Simulation summary

Calculations on MgS (space group F-43m, no. 216) with r2SCAN meta-GGA yield a mean atomic volume of 22.7 Å^3/atom. In the lab, MgS (Fm-3m) shows a volume of 17.61 Å³/atom (diffraction).
With DFT (PBEsol), we obtain for Hf2ZrCN2 (space group C2/m, no. 12) (C2/m ordering) a mean atomic volume of 11.8 Å^3/atom.